crystal	space group	functional	remark	result	experiment
Hg8Se5Te3	No. 156	Stillinger-Weber (force field)	-	stiffness matrix element C44 15.09 GPa; Hill-averaged Poisson ratio 0.344; longitudinal sound velocity vl (polycrystalline) 2.901 km s⁻¹; polycrystalline shear wave velocity 1.413 km s⁻¹; θD^el 151.9 K	-
Mg2HgZn2Te5	R3m	PET-OMat-S (machine-learned potential)	-	stiffness matrix element C44 12.72 GPa; Hill-averaged Poisson ratio 0.323; longitudinal sound velocity vl (polycrystalline) 3.309 km s⁻¹; polycrystalline shear wave velocity 1.691 km s⁻¹; θD^el 175.8 K	-
Hf2NbMo3	R-3m	PET-OMAD-S (machine-learned potential)	-	stiffness matrix element C44 40.62 GPa; Hill-averaged Poisson ratio 0.377; longitudinal sound velocity vl (polycrystalline) 4.506 km s⁻¹; polycrystalline shear wave velocity 2.002 km s⁻¹; θD^el 256.8 K	-
Ir3Te8	No. 148	PET-OMAD-S (machine-learned potential)	-	stiffness matrix element C44 61.79 GPa; Hill-averaged Poisson ratio 0.235; longitudinal sound velocity vl (polycrystalline) 3.850 km s⁻¹; polycrystalline shear wave velocity 2.265 km s⁻¹; θD^el 258.6 K	-
Au5InP	No. 123	PET-OMat-S (machine-learned potential)	-	stiffness matrix element C44 10.41 GPa; Hill-averaged Poisson ratio 0.450; longitudinal sound velocity vl (polycrystalline) 2.876 km s⁻¹; polycrystalline shear wave velocity 0.870 km s⁻¹; θD^el 110.8 K	-
IrB4	No. 166	MACE-MPA-0 (machine-learned potential)	doubtful: it relaxed to a cell whose proportions differ from the given one's by over 8%	stiffness matrix element C44 126.0 GPa; Hill-averaged Poisson ratio 0.307; longitudinal sound velocity vl (polycrystalline) 7.165 km s⁻¹; polycrystalline shear wave velocity 3.782 km s⁻¹; θD^el 622.1 K	-
Fe3GaSb2	No. 191	MACE-MPA-0 (machine-learned potential)	-	stiffness matrix element C44 60.44 GPa; ω_max(Γ) of the simulation cell 233.8 cm^-1; Hill-averaged Poisson ratio 0.273; longitudinal sound velocity vl (polycrystalline) 4.839 km s⁻¹; polycrystalline shear wave velocity 2.705 km s⁻¹; θD^el 349.4 K	-
SrAuZnGa	No. 160	MACE-MPA-0 (machine-learned potential)	-	stiffness matrix element C44 15.67 GPa; Hill-averaged Poisson ratio 0.310; longitudinal sound velocity vl (polycrystalline) 3.194 km s⁻¹; polycrystalline shear wave velocity 1.676 km s⁻¹; θD^el 192.5 K	-
NbVMo	No. 156	SevenNet-l3i5 (machine-learned potential)	-	stiffness matrix element C44 32.89 GPa; Hill-averaged Poisson ratio 0.427; longitudinal sound velocity vl (polycrystalline) 5.438 km s⁻¹; polycrystalline shear wave velocity 1.937 km s⁻¹; θD^el 261.7 K	NbVMo (alloy, Im-3m): Poisson's ratio = 0.375 (Hill average of constants from in-situ neutron diffraction)
Nb2V3Fe	R-3m	SevenNet-l3i5 (machine-learned potential)	-	stiffness matrix element C44 19.71 GPa; Hill-averaged Poisson ratio 0.418; longitudinal sound velocity vl (polycrystalline) 5.455 km s⁻¹; polycrystalline shear wave velocity 2.050 km s⁻¹; θD^el 283.4 K	-
RbBrF2	R-3m	DFT (PBEsol)	-	stiffness matrix element C44 -0.82 GPa	-
ZrNbMo	No. 156	PET-OMAD-S (machine-learned potential)	-	stiffness matrix element C44 60.32 GPa; Hill-averaged Poisson ratio 0.364; longitudinal sound velocity vl (polycrystalline) 4.836 km s⁻¹; polycrystalline shear wave velocity 2.237 km s⁻¹; θD^el 287.2 K	-
LiSr2AsO	No. 123	SevenNet-l3i5+D3(BJ) (machine-learned potential)	-	stiffness matrix element C44 35.69 GPa; Hill-averaged Poisson ratio 0.235; longitudinal sound velocity vl (polycrystalline) 4.678 km s⁻¹; polycrystalline shear wave velocity 2.752 km s⁻¹; θD^el 330.6 K	-
CsRb2YI6	No. 146	PET-MAD-S 1.6+D3(BJ) (machine-learned potential)	-	stiffness matrix element C44 3.60 GPa; Hill-averaged Poisson ratio 0.386; longitudinal sound velocity vl (polycrystalline) 1.917 km s⁻¹; polycrystalline shear wave velocity 0.827 km s⁻¹; θD^el 74.64 K	-
Ta4VN5	No. 187	SevenNet-l3i5 (machine-learned potential)	-	stiffness matrix element C44 36.26 GPa; Hill-averaged Poisson ratio 0.370; longitudinal sound velocity vl (polycrystalline) 5.954 km s⁻¹; polycrystalline shear wave velocity 2.701 km s⁻¹; θD^el 410.8 K	-
InGa6As7	R3m	PET-OMAD-S (machine-learned potential)	-	stiffness matrix element C44 29.54 GPa; Hill-averaged Poisson ratio 0.263; empirically estimated Vickers hardness 5.152 GPa; longitudinal sound velocity vl (polycrystalline) 4.459 km s⁻¹; polycrystalline shear wave velocity 2.528 km s⁻¹; θD^el 292.2 K	-
Co3GeAl2	No. 123	MACE-MPA-0 (machine-learned potential)	-	stiffness matrix element C44 114.4 GPa; Hill-averaged Poisson ratio 0.296; longitudinal sound velocity vl (polycrystalline) 6.619 km s⁻¹; polycrystalline shear wave velocity 3.562 km s⁻¹; θD^el 522.3 K	-
Sc2HfAlN	No. 123	MACE-MPA-0 (machine-learned potential)	-	stiffness matrix element C44 89.76 GPa; Hill-averaged Poisson ratio 0.225; longitudinal sound velocity vl (polycrystalline) 6.188 km s⁻¹; polycrystalline shear wave velocity 3.685 km s⁻¹; θD^el 473.1 K	-
Cd4HgS5	No. 119	Stillinger-Weber (force field)	-	stiffness matrix element C44 42.43 GPa; Hill-averaged Poisson ratio 0.249; longitudinal sound velocity vl (polycrystalline) 4.566 km s⁻¹; polycrystalline shear wave velocity 2.640 km s⁻¹; θD^el 298.8 K	-
Ga5As4Sb	No. 82	PET-OMat-S (machine-learned potential)	-	stiffness matrix element C44 46.77 GPa; Hill-averaged Poisson ratio 0.228; empirically estimated Vickers hardness 5.555 GPa; longitudinal sound velocity vl (polycrystalline) 4.516 km s⁻¹; polycrystalline shear wave velocity 2.680 km s⁻¹; θD^el 302.3 K	-
ZrVCSi	No. 164	PET-OMAD-S (machine-learned potential)	-	stiffness matrix element C44 154.4 GPa; Hill-averaged Poisson ratio 0.234; longitudinal sound velocity vl (polycrystalline) 7.522 km s⁻¹; polycrystalline shear wave velocity 4.431 km s⁻¹; θD^el 615.7 K	-
BaPdSbO6	No. 149	SevenNet-0 (machine-learned potential)	-	stiffness matrix element C44 29.46 GPa; Hill-averaged Poisson ratio 0.337; longitudinal sound velocity vl (polycrystalline) 4.689 km s⁻¹; polycrystalline shear wave velocity 2.325 km s⁻¹; θD^el 307.4 K	-
Ni2CuIn	P4/mmm	MACE-MPA-0 (machine-learned potential)	-	stiffness matrix element C44 98.94 GPa; Hill-averaged Poisson ratio 0.311; longitudinal sound velocity vl (polycrystalline) 4.884 km s⁻¹; polycrystalline shear wave velocity 2.558 km s⁻¹; θD^el 358.5 K	-
Na2AgSn	No. 216	DFT (PBEsol)	-	stiffness matrix element C44 23.80 GPa; Hill-averaged Poisson ratio 0.307; longitudinal sound velocity vl (polycrystalline) 3.339 km s⁻¹; polycrystalline shear wave velocity 1.762 km s⁻¹; θD^el 210.2 K	-
HfAgGa	No. 187	PET-OMat-S (machine-learned potential)	-	stiffness matrix element C44 48.83 GPa; ω_max(Γ) of the simulation cell 209.3 cm^-1; Hill-averaged Poisson ratio 0.301; longitudinal sound velocity vl (polycrystalline) 4.151 km s⁻¹; polycrystalline shear wave velocity 2.213 km s⁻¹; θD^el 279.8 K	-
Y4ScAl5	No. 123	PET-OMat-S (machine-learned potential)	-	stiffness matrix element C44 69.78 GPa; Hill-averaged Poisson ratio 0.278; longitudinal sound velocity vl (polycrystalline) 5.332 km s⁻¹; polycrystalline shear wave velocity 2.955 km s⁻¹; θD^el 347.1 K	-
Pt4NbW3	I4/mmm	DFT (PBEsol)	-	stiffness matrix element C44 194.7 GPa; Hill-averaged Poisson ratio 0.287; longitudinal sound velocity vl (polycrystalline) 5.134 km s⁻¹; polycrystalline shear wave velocity 2.807 km s⁻¹; θD^el 375.7 K	-
Cd4SSeTe2	No. 156	PET-OMAD-S (machine-learned potential)	-	stiffness matrix element C44 12.49 GPa; Hill-averaged Poisson ratio 0.356; longitudinal sound velocity vl (polycrystalline) 3.402 km s⁻¹; polycrystalline shear wave velocity 1.610 km s⁻¹; θD^el 173.2 K	-
Cs4RbAgO2Te	No. 123	DFT (PBEsol)	-	stiffness matrix element C44 5.70 GPa; ω_max(Γ) of the simulation cell 515.5 cm^-1; Cs5AgO2Te–Rb5AgO2Te mixing energy (P4/mmm endmembers as reference) 7.052 meV atom⁻¹; Hill-averaged Poisson ratio 0.324; longitudinal sound velocity vl (polycrystalline) 2.610 km s⁻¹; polycrystalline shear wave velocity 1.331 km s⁻¹	-
KRhO2	No. 194	PET-OMAD-S (machine-learned potential)	-	stiffness matrix element C44 56.57 GPa; Hill-averaged Poisson ratio 0.257; longitudinal sound velocity vl (polycrystalline) 6.196 km s⁻¹; polycrystalline shear wave velocity 3.545 km s⁻¹; θD^el 507.4 K	-
SrLaSbS	No. 160	SevenNet-0 (machine-learned potential)	-	stiffness matrix element C44 25.59 GPa; Hill-averaged Poisson ratio 0.317; longitudinal sound velocity vl (polycrystalline) 3.854 km s⁻¹; polycrystalline shear wave velocity 1.994 km s⁻¹; θD^el 209.6 K	-
In6N2P3As	No. 156	PET-MAD-S 1.6 (machine-learned potential)	-	stiffness matrix element C44 28.93 GPa; Hill-averaged Poisson ratio 0.310; empirically estimated Vickers hardness 5.040 GPa; longitudinal sound velocity vl (polycrystalline) 4.711 km s⁻¹; polycrystalline shear wave velocity 2.472 km s⁻¹; θD^el 291.9 K	-